Simulation summary

Compound, Symmetry, measured, Functional, net spin moment [μB per atom]
Si2SeS3, Cm, -, r²SCANh, 0.00
ThBr2F2, Cmcm, -, r²SCAN+rVV10, 0.00
Co2 Fe2 Li3 O8, C2/m, -, DFT-r2SCAN, 0.20
Mn3Rh4Sn, I4/mmm, -, DFT-r2SCAN, 1.71
Ba3 Ge1 Se1, R3c, -, r²SCAN+rVV10, 0.00
Cr2SbAsO6, R3, -, DFT-r2SCAN, 0.00
Na2 S4 Sn1 Th1, P2/m, -, DFT-r2SCAN, 0.00
Cr1 Fe1 Sc1 Si2, P4/nmm, -, DFT-r2SCAN, 0.00
Ba2 Ca1 O6 Po1, C2/m, -, r²SCANh, 0.00
Cu2 O3, R-3c, -, DFT-PBE, 0.00
Al5 Be4 In3 S16, R-3m, -, DFT-r2SCAN, 0.00
rock-salt RbH, Fm-3m, -, DFT-PBE, 0.00
Ta5WSe3, Pmmn, -, DFT-r2SCAN, 0.00
K3 O3 Tl1, C2/m, -, DFT-r2SCAN, 0.00
Ag1 Au2 O4 Rh1, C2/m, -, DFT-PBEsol, 0.00
NaLi3Si4F20, I41/a, -, DFT-r2SCAN, 0.00
Li1 S3 Ta1, C2/m, -, DFT-r2SCAN, 0.00
Cd2 Te3 Tl2, P-4m2, -, DFT-r2SCAN, 0.00
Co1 Ga1 Mn2, F-43m, "saturation moment per atom 0.525 μB (5 K, magnetometry)", DFT-r2SCAN, 0.48
Fe9 N8, R3m, -, DFT-r2SCAN, 0.12
Rb4MnSe3, P63/mmc, -, DFT-r2SCAN, 0.00
B1 Nb1 Si2 Ta4, Ima2, -, DFT-PBE, 0.00
Bi1 Li1 O7 P2, C2, -, DFT-r2SCAN, 0.00
Mo1 Ru1 Sn4, P4/nbm, -, DFT-r2SCAN, 0.00